Compound, Space group, System, experiment, Theory, Calculated Eg [eV]
PtPd, C2/m, "(100) surface, 18.2 Å thick film", -, PBE, 0.00
TlGaTe2, I4/mcm, -, band gap 0.84 eV (thermal gap from electrical transport), GW (G₀W₀@PBE), 1.10
ordered Ba0.5Sr0.5F2, R-3m, "(11-20) surface, 6.5 Å thick film", -, HSE06@PBE, 7.17
ordered Mg0.5Zn0.5S0.75Se0.25, P3m1, "(11-20) surface, 3.9 Å thick film", -, r2SCANh, 4.20
Rh, Fm-3m, "(311) surface, 8.0 Å film", "bulk Rh (Fm-3m): band gap 0 eV (a metal, no gap)", PBEsol, 0.00
Pb2SnSeTe2, P-3m1, "(10-10) surface, 11.8 Å thick film", -, r2SCAN+rVV10, 0.57
tetragonal SrWO4, -, "(001) surface, 11.8 Å thick film", -, HSE06@PBE, 6.25
CsCl-type NiAl, -, "(110) surface, 10.1 Å thick film", "bulk NiAl (CsCl structure, Pm-3m): band gap 0 eV (metallic, no gap)", WC, 0.00